DFT results

With GGA-PBEsol, we obtain for MnVTa2 [P4/mmm] a volume of 14.6 Å³/atom.
With SevenNet-0 (machine-learned potential), we obtain for Al2Te3 [I4_1md] a volume of 36.5 Å³/atom.
Experimentally, SnAg3 (Pmmn) has a density of 9.83 g/cm³ (aged filings) and a = 2.99, c = 4.81 Å (on the paper's own axes). With r²SCAN, we obtain for ε-SnAg3 [Pmmn] a density of 9.754 g/cm³, a mean distance to the nearest neighbour of 2.952 Å, a lattice constant a of 4.819 Å, a lattice constant b of 6.044 Å, a lattice constant c of 5.171 Å and a mean distance from Ag to its 12 nearest neighbours of 2.985 Å.
Calculations on SnSiO4 [I4_1/a] with HSE yield a calculated band gap of 3.93 eV.
Calculations on PtMnSe4 [C2/m] with r²SCAN+rVV10 yield an energy of formation of -0.54 eV/atom.
Calculations on GaInP2 [P3m1] (1/1 SL) with r²SCAN yield a volume of 22.9 Å³/atom.
Calculations on CsHoS2 [R-3m] with HSE (remark: not the ground state) yield a calculated band gap of 3.01 eV.
Calculations on MnIrPt2 [P4/mmm] with r²SCAN (remark: not the ground state) yield an energy of formation of -0.36 eV/atom.
With MACE-MPA-0 (machine-learned potential), we obtain for Li2TaNbFe2Sn2 [Pmn21] (2 + 2 superlattice) a volume of 14.2 Å³/atom.
Experimentally, GaAs (F-43m) has a volume of 22.59 Å³/atom (diffraction). With HSE, we obtain for wurtzite GaAs [P6_3mc] a volume of 22.9 Å³/atom.
Calculations on chalcopyrite ZnSiAs2 [I-42d] with r²SCAN yield a volume of 21.5 Å³/atom.
Calculations on Ni3Ir3Zr2 [Pmmm] with r²SCAN yield a volume of 14.3 Å³/atom.